Computed values

AlNi7 (space group I4/mmm, tetragonal), -1.5% biaxial strain in the (100) plane / PBEsol / volume: 10.5 Å³ per atom
KAsF6 (space group R-3) / PET-OMat-S (machine-learned potential) / volume: 15.3 Å³ per atom [experimental value: volume = 14.17 Å³/atom (291 K, diffraction)]
HfSSe (space group P3m1, trigonal) / r2SCAN+D3(BJ) / volume: 23.8 Å³ per atom
ScRhZn3Cd (space group R3m) / PBEsol / volume: 15.3 Å³ per atom